B1 ZrN was studied in SCAN, where its compression modulus equals 264 GPa. In experiments on it, the bulk modulus is 216 GPa (single crystal, from measured single-crystal elastic constants). Within r2SCAN+rVV10, AlSb [F-43m] is found to have a compression modulus of 57 GPa. In the lab, it shows a bulk modulus of 56 GPa. Pb3Bi2S6 [Cmcm] was studied in r2SCAN, where its compression modulus equals 47 GPa. LiLuF₄ [I4₁/a, no. 88] was studied in rVV10, where its compression modulus equals 89 GPa. Experiment gives it a bulk modulus of 85 GPa (tetragonal I4_1/a, Birch-Murnaghan fit to experimental P-V data).